compound, space group, case, functional, remark, result, experiment
CuNaSe(100), "P4/nmm, No. 129", 4.0 Å film, revPBE, -, VBM depth below vacuum 2.52 eV, -
ordered Sn0.25Ge0.75(11-20), "R3m, No. 160", "6.3 Å film, hydrogen-capped", MACE-MPA-0 (machine-learned potential), -, surface formation energy with respect to the bulk and H2 molecules 0.343 J/m², -
GaIn2As3(11-20), "P3m1, No. 156", 8.4 Å film, DFT (LDA), -, electron affinity 4.11 eV, -
t-hafnia(100), -, 7.2 Å film, PW91, -, VBM depth below vacuum 5.78 eV, -
HfSTe, "P63mc, No. 186", "sheet, 3 layers", PBE+D3(BJ), -, mean NN distance 2.664 angstrom; z_max − z_min of the atomic positions 16.42 angstrom; average interlayer spacing 6.506 angstrom, -
ZnHgCdS3(11-20), "P3m1, No. 156", 6.0 Å film, DFT-PBEsol, -, electron affinity 4.26 eV, -
ordered Mg0.5Zn0.5O, "R3m, No. 160", -, DFT-HSE06, -, calculated minimum direct band gap 3.391 eV, "Mg0.5Zn0.5O (alloy, P63mc): band gap = 4.5 eV (film)"
ordered Na6ZnSe0.5S3.5, "P3m1, No. 156", -, PET-OMat-S (machine-learned potential), -, bulk elastic modulus 30 GPa, -
MoRe2O9, "Cmmm, No. 65", "point defect V(Re)^0, 24-atom cell", DFT-PBE, -, density of electronic states g(E) within roughly 0.4 eV on either side of the Fermi level 0.287 states/eV per atom, -
ordered Sb2Te2.5Se0.5, "Pm, No. 6", "point defect P(Te) (site 5 of 5), 20% P", PBE+D3, -, calculated HOMO-LUMO energy gap ΔEHL 0.000 eV, -
hcp aluminum, -, "point defect V(Al)^0, 48-atom cell, from the pure elements", DFT-r2SCAN, doubtful: it includes the strain energy of another functional's geometry, defect formation enthalpy ΔHf 0.59 eV, Al (Fm-3m): vacancy formation energy = 0.7 eV (approximate value)
Cu5Pt(100), "C2/m, No. 12", 12.9 Å film, DFT-PBE, -, surface energy 1.32 J/m², -
Mg3H4O5, "P-3m1, No. 164", "point defect V(O)^0 (site 2 of 3), 48-atom cell", r2SCAN+D3(BJ), -, calculated largest energy gap near the Fermi level 5.126 eV; calculated HOMO-LUMO energy gap ΔEHL 5.126 eV, -
ordered W0.5Mo0.5S1.5Te0.5, "P-6m2, No. 187", "point defect As(S) (site 1 of 3), 1 in 18", PBE+D3(BJ), -, cell length a 3.230 angstrom; cell length c 24.93 angstrom; mean dopant–neighbour distance over the 3 closest atoms 2.540 angstrom; ΔV_atom/V_atom -0.353 %, -
LaCoCuSi2, I-4m2, "Ni substituting for Co, 1 in 5", DFT-PBEsol, -, density of electronic states g(E) within roughly 0.4 eV on either side of the Fermi level 0.669 states/eV per atom; spin polarization near the Fermi level -18.15 %; total spin magnetic moment of the cell 2.769 μB; max. atomic spin moment ms 0.589 μB, -
L12 Cu3Pd(111), "Pm-3m, No. 221", 6.4 Å film, DFT (LDA), -, workfunction 5.26 eV, -
ordered V2CoNiSi1.5Ge0.5, "Fmm2, No. 42", -, DFT-r2SCAN, doubtful: it includes the strain energy of another functional's geometry, formation energy per atom -0.42 eV atom⁻¹, -
ordered GeS0.5Se0.5, "P21/m, No. 11", -, rVV10, -, cell length a 4.501 angstrom; b 3.829 angstrom; cell length c 10.96 angstrom, -
ReVS4, "P-6m2, No. 187", -, DFT (LDA), -, density of electronic states g(E) within roughly 0.4 eV on either side of the Fermi level 0.716 states/eV per atom, -
CsKO, F-43m, "neutral K vacancy, 48-atom cell, from the pure elements", DFT (LDA), -, defect formation enthalpy ΔHf 1.07 eV, -
β-gallium(III) oxide(100), -, 17.9 Å film, DFT-r2SCAN, -, calculated minimum direct band gap 2.913 eV, "bulk Ga2O3 (β, C2/m): smallest direct gap = 4.9 eV (ARPES)"
InGaZnO4, R3m, "neutral O vacancy (next to 1 Ga and 3 Zn), 28-atom cell", DFT-PBEsol, -, "avg. 1NN radial relaxation around the defect (+ outward, − inward) -0.111 angstrom; maximum host-atom displacement Δr_max 0.205 angstrom", -
In2Zn4AgCuSe8, "Amm2, No. 38", -, PET-MAD-S 1.6 (machine-learned potential), -, transverse wave speed cT in a polycrystalline solid 2.009 km/s; Debye temperature from elastic constants 231.1 K, -
Si2CGe, "P-4m2, No. 115", -, DFT (LDA), -, density of electronic states g(E) within roughly 0.4 eV on either side of the Fermi level 0.187 states/eV per atom, -